Calculated properties

Ba₂InP₂ in No. 36 (+1% biaxial strain parallel to (001)) was studied in r2SCAN, where its lattice parameter a equals 4.375 Å, its b equals 16.70 Å, its c-axis lattice parameter equals 8.970 Å, its density equals 4.574 g/cc, its avg. NN distance rNN equals 2.878 Å and its distance from phosphorus to the closest atom in its first coordination shell equals 2.597 Å.
Within HSE06+D3, TiSnPtS6 in R3 (+2% biaxial strain in the (0001) plane) is found to have a volume per atom of 21.5 Å3/atom.
Cs₂HI in No. 127 (-0.5% biaxial strain parallel to (001)) was studied in MS2, where its volume per atom equals 42.8 Å3/atom.
Within r2SCANh, Ni₂SiO₄ spinel (uniaxial strain ∥ [111]: -1.5%) is found to have a net magnetic moment μ of 0.57 μB/atom.
Within MACE-MPA-0 (machine-learned potential), Ni₅CuAl₄ in No. 123 (remark: without LO-TO splitting) is found to have an ω_max(Γ) of 339 cm^-1.
CoGa₂S₄ in No. 82 (spiral order, spins rotating in 120° steps) was studied in HSE06, where its net magnetic moment μ equals 0.00 μB/atom.
Within r2SCAN, BaAgNiAl₅ in No. 15 is found to have a heat of formation of -0.34 eV/atom.
trigonal BaSi2 in P-3m1 (+0.8% uniaxial strain along [11-20]) was studied in r2SCAN, where its volume per atom equals 25.6 Å3/atom. Measurements on unstrained BaSi2 (P-3m1) find a volume of 25.20 Å³/atom (diffraction).
Within revPBE0, LiH₂I in No. 11 is found to have a calculated Eg^dir of 6.729 eV.
Pb3SeTe2 in P-3m1 was studied in vdW-DF3-opt2, where its volume per atom equals 32.6 Å3/atom.
PdNi₂B in No. 63 was studied in SCAN (remark: doubtful: it includes the strain energy of another functional's geometry), where its heat of formation equals -0.22 eV/atom.
Co4Pd in I4/mmm was studied in PBEsol, where its heat of formation equals 0.06 eV/atom.
Within PET-OMAD-S (machine-learned potential), Sr₂MgSe₃ in No. 164 is found to have an incompressibility of 49 GPa.
Within r2SCAN+rVV10, V5InC2 in Immm (remark: doubtful: it includes the strain energy of another functional's geometry) is found to have a heat of formation of -0.37 eV/atom.
Within r2SCAN+D3(BJ)-ATM, ScPtCuSn in No. 216 is found to have a heat of formation of -0.73 eV/atom.
Within MACE-MPA-0 (machine-learned potential), Ru3Co in Pmm2 is found to have a heat of formation of 0.09 eV/atom.
Within HSE06, SrAg₆Sn₂ in No. 123 is found to have a N(E) within ~0.2 eV of EF of 0.252 states/eV per atom.
Ca₃HfSnO₇ in No. 107 was studied in r2SCAN, where its calculated Eg^dir equals 4.297 eV.
Within HSE06, Mg₂GaSbN₄ in No. 31 is found to have a volume per atom of 12.8 Å3/atom.
ScBiO4 in Cmmm (at 6 GPa) was studied in HSE06, where its average electron effective mass equals 0.29 m0.
A free-standing 2D crystal of C₃NH₅I (fixed C₃NH₅Br cell) was studied in r2SCAN+D3(BJ), where its ionisation energy equals 6.68 eV.
Within LDA, ε-Fe ([11-20]–[1-100] shear strain: +3.6%) is found to have a N(E) within ~0.2 eV of EF of 1.125 states/eV per atom, a mean magnitude of the group velocity on the Fermi surface of 3.833 10⁵ m/s, a strain energy per atom of 8.623 meV atom⁻¹ and a shearing stress of 8.105 GPa.
Within MACE-MPA-0 (machine-learned potential), CuCd₂GaS₄ in No. 121 (uniaxial strain ∥ [001]: -1.5%) is found to have a volume per atom of 22.5 Å3/atom.
Within PBEsol, Na₂ScTiO₄ in No. 10 is found to have a heat of formation of -2.72 eV/atom.